Calculations on Ba2GeSiN4 [I-4] with MACE-MPA-0+D3(BJ) (machine-learned potential) yield an atomic volume of 15 Å^3/atom.
With PET-OMAD-S (machine-learned potential), we obtain for Sn3Ge3SeS3Te2 [Cm] an atomic volume of 25 Å^3/atom.
With PBEsol, we obtain for Na3LuF6 [R3] an atomic volume of 14 Å^3/atom.
Calculations on lithium niobite (LiNbO2) ((10-10) in-plane biaxial strain of +1%) with PET-OMat-S+D3(BJ) (machine-learned potential) yield an atomic volume of 10 Å^3/atom. As measured, unstrained LiNbO2 (P63/mmc) has a volume of 9.66 Å³/atom (diffraction).
Calculations on lithium niobate-type magnesium metatitanate ((10-10) in-plane biaxial strain of +2%) with optPBE-vdW yield an atomic volume of 11 Å^3/atom. As measured, unstrained MgTiO3 (R-3) has a volume of 10.25 Å³/atom (diffraction).
Calculations on TiMg [P4/nmm] with optB88-vdW yield an atomic volume of 19 Å^3/atom.
Calculations on Ta8Si3Ge [P422] with OFR2 yield an atomic volume of 16 Å^3/atom.
With r2SCAN, we obtain for Ag2VPO6 [C2/m] an atomic volume of 12 Å^3/atom. In experiments on it, the volume is 12.33 Å³/atom (diffraction).
With CHGNet 0.3.0+D3(BJ) (machine-learned potential), we obtain for Cs2KMoBrF5 [I4mm] (-1.5% biaxial strain in the (001) plane) an atomic volume of 23 Å^3/atom.
Calculations on Ga4As3Sb [I-42m] with r2SCAN yield an atomic volume of 24 Å^3/atom.
Calculations on In3Al3As4Sb2 [Cm] with PET-OMat-S (machine-learned potential) yield an atomic volume of 29 Å^3/atom.
With r2SCAN, we obtain for calcium nitride hydride [P-3m1] an atomic volume of 16 Å^3/atom. In experiments on Ca2NH (Fd-3m), the volume is 16.28 Å³/atom (293 K, diffraction).
With r2SCAN+rVV10, we obtain for Bi4Te4SeS [P2/m] an atomic volume of 32 Å^3/atom.
Calculations on ScZn2NiB [P4/mmm] with PBEsol yield an atomic volume of 13 Å^3/atom.
Calculations on MgZnO2 [P-4m2] with PBEsol yield an atomic volume of 12 Å^3/atom.
Calculations on Sn2NiF6 [P-3] with BEEF-vdW yield an atomic volume of 15 Å^3/atom.
Calculations on SrTlGaP2 [C2/m] with vdW-DF2 yield an atomic volume of 29 Å^3/atom.
With HSE06+D3(BJ), we obtain for Hf3TeSe5 [P31m] an atomic volume of 25 Å^3/atom.
Calculations on copper(I) nitrate [R-3c] with PBEsol yield an atomic volume of 10 Å^3/atom.
With PET-OMAD-S (machine-learned potential), we obtain for AuGaSiSe4 [I-4] an atomic volume of 24 Å^3/atom.
With HISS, we obtain for Ba2SrCaSb2 [P-4m2] an atomic volume of 39 Å^3/atom.
Calculations on Rb4Na2AsP [P-6m2] with HSE06 yield an atomic volume of 35 Å^3/atom.
Calculations on HfZrCo4 [F-43m] with r2SCAN-L yield an atomic volume of 13 Å^3/atom.
With r2SCAN+D3(BJ)-ATM+SOC, we obtain for AgRhS2 [R-3m] an atomic volume of 19 Å^3/atom.
With PET-OMat-S (machine-learned potential), we obtain for Sc4In3N7 [R-3m] an atomic volume of 12 Å^3/atom.
Calculations on Al3PAsSb [C2221] with PBEsol yield an atomic volume of 24 Å^3/atom.
Calculations on Au3CuAg2 [C2/m] (under uniaxial strain of -1.5% in the [010] direction) with PET-MAD-S 1.6 (machine-learned potential) yield an atomic volume of 17 Å^3/atom.
With PBEsol, we obtain for LaYSiSe [R3m] an atomic volume of 26 Å^3/atom.
Calculations on Al2NP [Pmn21] (-1.5% biaxial strain in the (001) plane) with PET-OMAD-S (machine-learned potential) yield an atomic volume of 14 Å^3/atom.
With r2SCAN, we obtain for B4P2AsSb [R3m] an atomic volume of 14 Å^3/atom.
Calculations on ZrSHCl [R3m] (-1.2% uniaxial strain along [1-100]) with r2SCAN+D3(BJ) yield an atomic volume of 17 Å^3/atom.
With GFN1-xTB (tight binding), we obtain for SnSi4 [C2/m] an atomic volume of 24 Å^3/atom.